{"formula": "Ti-V-Cu-Al compound TiVCu₄Al₂", "sg": "P4/mmm", "xc": "DFT (r2SCAN)", "remark": "With all its spins parallel, the crystal lies 42 meV per spin above this order in r2SCAN, which is far more than in the model. So its spins don't follow the model, and none of these values can be relied on", "Neel temperature [K]": 226, "mean field temperature [K]": 300, "Curie Weiss temperature [K]": 166, "fastest magnon speed [km/s]": 45}
{"formula": "Co-Pt-Al compound Co₄PtAl₅", "sg": "P4/mmm", "xc": "DFT (r2SCAN)", "remark": "The state that began with all its spins parallel has moments of quite other sizes, and lies 15 meV per spin above this order in r2SCAN, which is far less than in the model. So its spins don't follow the model, and none of these values can be relied on", "Neel temperature [K]": 211, "mean field temperature [K]": 309, "magnon bandwidth [meV]": 439, "fastest magnon speed [km/s]": 79, "slowest magnon speed [km/s]": 47}
{"formula": "VAs", "sg": "Cmcm", "xc": "DFT (r2SCAN)", "Neel temperature [K]": 228, "Curie Weiss temperature [K]": -47, "fastest magnon speed [km/s]": 44, "slowest magnon speed [km/s]": 30}
{"formula": "europium titanium oxide (EuTiO₃)", "sg": "I4/mcm", "xc": "r²SCAN+U", "Neel temperature [K]": 7.3, "mean field temperature [K]": 9.7, "Curie Weiss temperature [K]": 9.5, "magnon bandwidth [meV]": 0.94, "fastest magnon speed [km/s]": 0.038, "experiment": "Néel temperature = 5.5 K (for Eu, of the Eu moments, from the specific heat, on a single crystal), Curie-Weiss temperature = 3.4 K (for Eu, from the inverse magnetic susceptibility, on a powder)"}